DFT results

## Sr4NiPtCu2P4 (Imm2), ε_biax = +2% in the (001) plane
HSE results
volume: 21 Å³ per atom

## Rb5KO2Te (P4/mmm)
HSE results
volume: 38 Å³ per atom

## TiRhCu2 (P4/nmm)
HSE results
volume: 13 Å³ per atom

## YSc5Al4 (P4/mmm)
BEEF-vdW results
volume: 21 Å³ per atom

## SrMnCuP2 (I-4m2)
r²SCAN results
remark: not the ground state; doubtful
volume: 19 Å³ per atom

## InAl4BSb6 (P3m1)
GGA-PBEsol results
volume: 28 Å³ per atom

## monoclinic BaCO3, pressurized to 12 GPa
GGA-PBEsol results
volume: 11 Å³ per atom
lab value: BaCO3 (Pnma) at ambient pressure: volume 15.23 Å³/atom (298 K, diffraction)

## Ti6GeSi2 (P-62m)
TM results
volume: 16 Å³ per atom

## Ti2CSb (P63/mmc)
SevenNet-0 (machine-learned potential) results
volume: 15 Å³ per atom

## Ca4LaY3Zn4 (Cm)
HISS+SOC results
volume: 30 Å³ per atom

## InGa2AlAs4 (P3m1)
GFN1-xTB (tight binding) results
volume: 24 Å³ per atom

## Au3Ag2In (P-6m2)
optB88-vdW results
volume: 19 Å³ per atom

## RuCoNiAl3 (P4mm), ε_biax = +1% in the (110) plane
r²SCAN results
volume: 12 Å³ per atom

## NaAgPtF6 (P312)
rev-vdW-DF2 results
volume: 15 Å³ per atom

## CuAg3Ge2Se2Te4 (P1)
GGA-PBEsol results
volume: 27 Å³ per atom

## MnSe (Cmc21)
GAM results
volume: 27 Å³ per atom
lab value: MnSe (P63mc): volume 24.70 Å³/atom (diffraction)